DFT results

orthorhombic ZnSb [Pbca] (-2% uniaxial strain along [100]) was studied in r2SCAN+rVV10, where its E_strained − E_unstrained equals 2.670 meV atom⁻¹ and its uniaxial normal stress (compression negative) equals -1.791 GPa.

Within PBE, Al3ScN4 [Pm-3m] is found to have a Hill-averaged Poisson ratio of 0.184, an isotropic aggregate V_P of 10.84 km s⁻¹, a polycrystalline shear wave velocity of 6.747 km s⁻¹ and a Debye temperature from elastic wave velocities of 1050 K.

Y2InGaN4 [P2/m] was studied in r²SCAN, where its computed bandgap equals 2.11 eV.

HgCe3 [I4/mmm] was studied in PBEsol, where its crystallographic density D_x equals 10.41 g cm⁻³, its average nearest-neighbor distance equals 3.246 Å, its a equals 4.590 Å, its unit-cell edge length c equals 9.405 Å and its mean distance d_avg of the 12 nearest atoms from the Ce site equals 3.272 Å.

SrC2N2Te2 [C2/c] was studied in HSE06@PBE, where its computed bandgap equals 3.11 eV.

Within revPBE, CuVO2 [P63/mmc] (at 3 GPa) is found to have a magnetization M of 0.50 μB per atom.

Within MACE-MPA-0 (machine-learned potential), strontium titanate (SrTiO3) [Amm2] (-2% biaxial strain in the (010) plane) is found to have an E_strained − E_unstrained of 10.50 meV atom⁻¹ and a mean in-plane stress σ_∥ (positive = tensile) of -7.113 GPa.

Within PBE+D3(BJ), In2B4N3P3 [Amm2] is found to have a V/N of 15.1 A^3/atom.

Within r²SCAN, CdZn4SSe4 [R3m] is found to have an effective mass of electrons of 0.12 m_e.

Within r2SCAN+D3(BJ)+SOC, OsPAs [Pmn21] is found to have a computed smallest direct gap of 1.106 eV.

InZr2B [P63/mmc] (+4.5% shear strain between [11-20] and [1-100]) was studied in r²SCAN, where its computed bandgap equals 0.00 eV.

ReO3-type tungsten trioxide (+3% uniaxial strain along [111]) was studied in PBE (remark: without LO-TO splitting), where its top zone-centre optical mode equals 579 cm^-1.

CdHg3Zn2S6 [P3m1] was studied in HSE06@PBE, where its computed bandgap equals 1.09 eV.

Al5Ga2As7 [C2] (+1.5% biaxial strain in the (100) plane) was studied in PBE, where its harmonic mean of the directional hole effective masses equals 0.182 m_e.

Within PBEsol, TiZr2HfO8 [P-42m] (remark: doubtful) is found to have a minimum first-shell coordination distance d_min of Zr of 2.082 Å.

Within r²SCAN, MoNaSO [R3m] (-1% biaxial strain in the (0001) plane) is found to have an a of 3.070 Å, a unit-cell edge length c of 19.79 Å, a crystallographic density D_x of 5.152 g cm⁻³, an average nearest-neighbor distance of 2.273 Å, a minimum first-shell coordination distance d_min of Mo of 2.223 Å and a maximum first-shell Mo–neighbour separation r_max of 2.376 Å.

W3Mo5N8 [C2/m] was studied in PBEsol (remark: without LO-TO splitting), where its top zone-centre optical mode equals 636 cm^-1.

SnAgNaCdSe4 [C2] (at 2 GPa) was studied in HSE06@PBE, where its computed bandgap equals 1.25 eV.

Mg2HfGeO6 [R3] was studied in PBE, where its lowest optical-branch frequency at the BZ center (negative for an imaginary mode) equals 179.2 cm^-1, its average ε_∞ equals 3.911, its polarization-averaged long-wavelength refractive index equals 1.978 and its birefringence Δn (n_e − n_o) equals 0.037.

Within PBE, ZrSr2GeS6 [P-3m1] is found to have a computed bandgap of 0.15 eV.

Within B3PW91, SnSiGe2 [I-42d] is found to have a computed smallest direct gap of 1.117 eV.

Ru5Nb2Ta3 [P4/mmm] (-1% biaxial strain in the (110) plane) was studied in PET-MAD-S 1.6 (machine-learned potential) (remark: doubtful: it relaxed to a cell whose proportions differ from the given one's by over 8%), where its V/N equals 15.6 A^3/atom.

Within r²SCAN, ζ-niobium pentoxide (+0.8% uniaxial strain along [010]) is found to have a V/N of 12.1 A^3/atom. When unstrained Nb2O5 (C2/c) is measured, the volume is 11.91 Å³/atom (diffraction).

Pb3ZrTi2O9 [Pmm2] (-2% biaxial strain in the (100) plane) was studied in r²SCAN (remark: doubtful), where its effective mass of electrons equals 1.14 m_e.